DFT results

r2SCAN run on ThAu2Al2 (I4/mmm) finished: ⟨γ⟩_Wulff = 1.355 J/m^2, proportion of the equilibrium particle surface occupied by the dominant facet type = 43 %, flatness of the minimum-surface-energy crystal shape = 1.09, elongation of the equilibrium crystal habit = 1, sphericity (Wulff construction) = 0.96, E_f of a 5 nm nanoparticle = -0.469 eV per atom
r2SCAN run on Hf7ZrO16 (I-4m2) finished: clamped-ion permittivity ε_∞ computed with the r2SCAN functional = 4.77
the study of adsorption in HSE06 (starting from r²SCAN's structures) run on Ti6Ga2C (P4/mmm), (001) surface finished: hydrogen adsorption energy calculated with the HSE06 hybrid functional = -1.21 eV
r²SCAN+rVV10 run on wulfenite (PbMoO4) (I41/a) finished: volume per atom = 14.7 Å³/atom [observed: volume 14.88 Å³/atom (diffraction)]